| Compound | Space group | Functional | Remark | Volume [Å³ per atom] | experiment |
|---|---|---|---|---|---|
| YAlSi | No. 63 | DFT-PBEsol | - | 19.2 | volume 19.57 Å³/atom (diffraction) |
| Cs2TlGaCl3F3 | R3m | DFT-PBE | - | 26.5 | - |
| L21 Co2FeAl | - | PET-OMat-S (machine-learned potential) | - | 11.5 | - |
| Mg6Al2ScGaO12 | No. 6 | DFT-PBEsol | - | 11.2 | - |
| Ta2O5 | No. 65 | SevenNet-l3i5+D3(BJ) (machine-learned potential) | - | 14.0 | Ta2O5 (Pmmm): volume 12.73 Å³/atom (diffraction) |
| HfNiAl | No. 189 | DFT-PBEsol | - | 15.2 | - |
| Si2GeSn | No. 160 | DFT-PBEsol | - | 24.2 | - |
| InAlTe3 | No. 8 | PBE+D3(BJ) | - | 29.0 | - |
| WAu3 | No. 225 | AM05 | - | 16.5 | - |
| Mg2ZnS3 | No. 164 | DFT-PBEsol | - | 16.8 | - |
| Ga4Se3S | No. 8 | DFT (LDA) | - | 22.9 | - |
| Ta3SiC4 | No. 215 | DFT-PBE | - | 13.3 | - |
| Li2TaNbO6 | No. 146 | MACE-MPA-0 (machine-learned potential) | - | 11.7 | - |
| W3Mo2 | Fmmm | PET-OMat-S (machine-learned potential) | - | 16.0 | - |
| tetragonal BaO2 | I4/mmm | PET-MAD-S 1.6+D3(BJ) (machine-learned potential) | - | 16.3 | volume 16.52 Å³/atom (diffraction) |
| HfTiO4 | No. 7 | MACE-MPA-0 (machine-learned potential) | - | 11.1 | - |
| MgZnSnO4 | No. 26 | DFT-PBE | - | 11.9 | - |
| α-GeS | - | rev-vdW-DF2 | - | 20.9 | volume 20.54 Å³/atom (diffraction) |
| ZnBi | No. 61 | PET-OMat-S (machine-learned potential) | - | 28.3 | ZnBi (P63mc): volume 33.44 Å³/atom (diffraction) |
| Mg7GeN6 | No. 72 | DFT-PBE | - | 12.1 | - |
| SnGeSi2O8 | No. 1 | rigid-ion Morse (force field) | - | 16.7 | - |
| 4H-SnS2 | No. 186 | PBEsol+D3(BJ) | - | 21.1 | - |
| alpha-SnO | No. 129 | PBE+D3 | - | 18.6 | volume 17.48 Å³/atom (diffraction) |
| HfZrO4 | No. 88 | MACE-MPA-0 (machine-learned potential) | - | 11.5 | - |
| InAl2SbAs2 | No. 44 | DFT-r2SCAN | - | 26.7 | - |
| MgZnSe2 | No. 186 | MACE-MPA-0 (machine-learned potential) | - | 25.5 | - |
| K4ZnPAs | No. 8 | PET-OMat-S (machine-learned potential) | - | 36.2 | - |
| rhombohedral LaCoO3 | - | CHGNet 0.3.0 (machine-learned potential) | - | 11.9 | LaCoO3 (Pm-3m): volume 11.15 Å³/atom (diffraction) |
| Hg4SeTe3 | No. 8 | DFT-r2SCAN | - | 34.1 | - |
| InGaPAs | No. 25 | DFT-r2SCAN | - | 24.1 | - |
| Ta3VO8 | No. 21 | DFT-PBEsol | doubtful | 11.4 | - |
| VCrF6 | No. 148 | DFT (LDA) | - | 10.7 | - |